Computed values

At the GGA-PBE level, an Al substitutional on B in a sheet of boron nitride (BN) (on 1 of 16 sublattice sites) shows a cell parameter a of 2.532 Å, a thickness d from the bottommost to the topmost atom of 1.044 Å, a mean distance between the dopant and its 3 nearest neighbours of 1.736 Å and a ΔA$_{atom}$/A$_{atom}$ of 1.657 %.
According to GGA-PBE, Ga substituting for Ge in ilmenite-type ZnGeO3 (R-3) (1 in 8) has a cell parameter a of 5.059 Å, a lattice constant c of 14.03 Å, a mean distance between the dopant and its 6 nearest neighbours of 2.013 Å and a relative change in volume per atom of 0.196 %.
According to PBE+D3(BJ), a Br substitutional on Se (next to 3 Sn) in rhombohedral SnZnSe$_{2}$ (R3m) (on 1 of 14 sublattice sites) has a cell parameter a of 4.000 Å, a lattice constant c of 23.51 Å, a mean distance between the dopant and its 3 nearest neighbours of 2.930 Å and a relative change in volume per atom of 1.080 %.
At the PBE+D3(BJ) level, a Br substitutional on Se (site 3 of 4) in trigonal MoSSe (P3m1) (25% Br doping) shows a cell parameter a of 3.204 Å, a lattice constant c of 25.25 Å, a mean distance between the dopant and its 3 nearest neighbours of 2.689 Å and a relative change in volume per atom of 1.322 %.
At the r²SCAN level, a Ge substitutional on Si in sillimanite (Al$_{2}$SiO$_{5}$) (on 1 of 4 sublattice sites) shows a cell parameter a of 7.704 Å, a unit-cell edge length b of 5.802 Å, a lattice constant c of 7.531 Å, a mean distance between the dopant and its 4 nearest neighbours of 1.737 Å and a relative change in volume per atom of 1.477 %.
According to GGA-PBEsol, rock-salt lanthanum monosulfide has a cell parameter a of 5.806 Å. Experiment gives it a = 5.84 Å (rock-salt).
At the GGA-PBE level, monoclinic GaAl$_{5}$As$_{6}$ (C2/m) shows a cell parameter a of 13.77 Å, a unit-cell edge length b of 3.782 Å, a lattice constant c of 8.928 Å, a ρ$_{calc}$ of 4.813 g/cm³, a mean distance to the closest neighbouring atom of 2.646 Å and a cell angle beta (conventional cell) of 103.9 degrees.
According to GGA-PBEsol, a Ge substitutional on As (site 1 of 2) in trigonal Ga$_{3}$As$_{2}$Sb (P3m1) (on 1 of 8 sublattice sites) has a cell parameter a of 4.110 Å, a lattice constant c of 10.16 Å, a mean distance between the dopant and its 4 nearest neighbours of 2.434 Å and a relative change in volume per atom of -0.440 %.
At the GGA-PBEsol level, a nanosheet of tungsten disulfide (WS$_{2}$) shows a cell parameter a of 3.146 Å, a mean distance to the closest neighbouring atom of 2.400 Å, a thickness d from the bottommost to the topmost atom of 3.137 Å and a mean S–neighbor distance (3 nearest neighbors) of 2.400 Å.
According to LDA, rhombohedral NiPd (R-3m) has a cell parameter a of 2.631 Å, a lattice constant c of 12.37 Å, a ρ$_{calc}$ of 11.09 g/cm³, a mean distance to the closest neighbouring atom of 2.561 Å and a min. internuclear distance of 2.561 Å.
According to GGA-PBEsol, orthorhombic ordered Ge$_{0.5}$Si$_{0.5}$O$_{2}$ (Pmn2$_{1}$) has a cell parameter a of 2.785 Å, a unit-cell edge length b of 8.649 Å, a lattice constant c of 4.301 Å, a ρ$_{calc}$ of 5.281 g/cm³, a mean distance to the closest neighbouring atom of 1.814 Å and a min. internuclear distance of 1.792 Å.
At the GGA-PBE level, an Al substitutional on Sn (site 2 of 2) in orthorhombic Sn$_{2}$GeSiO$_{8}$ (Cmm2) (on 1 of 4 sublattice sites) shows a cell parameter a of 6.430 Å, a unit-cell edge length b of 6.425 Å, a lattice constant c of 5.978 Å, a mean distance between the dopant and its 6 nearest neighbours of 1.953 Å and a relative change in volume per atom of -3.490 %.
At the GGA-PBE level, an O substitutional on N (next to 4 Ga) in rhombohedral ordered In$_{0.5}$Ga$_{0.5}$N (R3m) (25% O doping) shows a cell parameter a of 3.461 Å, a lattice constant c of 33.56 Å, a mean distance between the dopant and its 4 nearest neighbours of 2.090 Å and a relative change in volume per atom of 4.271 %.
According to r²SCAN, a Ni substitutional on In in orthorhombic ZnInAlO$_{4}$ (Imma) (on 1 of 4 sublattice sites) has a cell parameter a of 5.823 Å, a unit-cell edge length b of 6.011 Å, a lattice constant c of 8.531 Å, a mean distance between the dopant and its 6 nearest neighbours of 1.971 Å and a relative change in volume per atom of -3.590 %.
At the GGA-PBE level, a nanosheet of Bi$_{2}$Sb$_{2}$SeTe$_{5}$ shows a cell parameter a of 4.322 Å, a unit-cell edge length b of 7.502 Å and a thickness d from the bottommost to the topmost atom of 7.440 Å.
According to GGA-PBEsol, trigonal WMoC (P3m1) has a cell parameter a of 3.034 Å and a lattice constant c of 4.638 Å.
According to LDA, zinc-blende CdTe (F-43m) has a cell parameter a of 6.386 Å, a ρ$_{calc}$ of 6.122 g/cm³, a mean distance to the closest neighbouring atom of 2.765 Å and a mean Cd–neighbor distance (4 nearest neighbors) of 2.765 Å. In experiments on CdTe (F-43m), a = 6.481 Å and the density is 5.85 g/cm³ (300 K).
At the GGA-PBEsol level, a Pd substitutional on Ni (site 1 of 3) in rhombohedral PtNi$_{3}$ (R-3m) (16.7% Pd doping) shows a cell parameter a of 2.635 Å, a lattice constant c of 49.45 Å, a mean distance between the dopant and its 12 nearest neighbours of 2.616 Å and a relative change in volume per atom of 4.171 %.
At the GGA-PBEsol level, zinc selenide (ZnSe) shows a cell parameter a of 5.631 Å, a ρ$_{calc}$ of 5.370 g/cm³, a mean distance to the closest neighbouring atom of 2.438 Å and a mean Se–neighbor distance (4 nearest neighbors) of 2.438 Å. In the lab, it shows a = 5.667 Å (cubic) and a density of 5.264 g/cm³ (cubic, single crystal, 300 K).
At the GGA-PBEsol level, a Pb substitutional on Al in T2-MgAl$_{2}$C$_{2}$ (on 1 of 12 sublattice sites) shows a cell parameter a of 3.444 Å, a lattice constant c of 5.828 Å, a mean distance between the dopant and its 4 nearest neighbours of 2.391 Å and a relative change in volume per atom of 5.098 %.
According to GGA-PBE, triclinic SnGeP$_{4}$O$_{14}$ (P1) has a cell parameter a of 5.009 Å, a unit-cell edge length b of 6.794 Å and a lattice constant c of 8.460 Å.
According to r²SCAN, an I substitutional on Br in cubic Na$_{6}$O$_{2}$BrCl (Fm-3m) (on 1 of 4 sublattice sites) has a cell parameter a of 9.025 Å, a mean distance between the dopant and its 12 nearest neighbours of 3.234 Å and a relative change in volume per atom of 1.129 %.
At the GGA-PBEsol level, Mg3Sb2 (P-3m1) (under -1.5% of biaxial strain in the (0001) plane) shows a cell parameter a of 4.484 Å and a lattice constant c of 7.238 Å. When unstrained Mg3Sb2 (α, La2O3 type, P-3m1) is measured, a = 4.582, c = 7.243 Å.
At the GGA-PBEsol level, orthorhombic PdSeS (Pca2$_{1}$) shows a cell parameter a of 5.719 Å, a unit-cell edge length b of 5.633 Å, a lattice constant c of 7.337 Å, a ρ$_{calc}$ of 6.111 g/cm³, a mean distance to the closest neighbouring atom of 2.277 Å and a min. internuclear distance of 2.252 Å.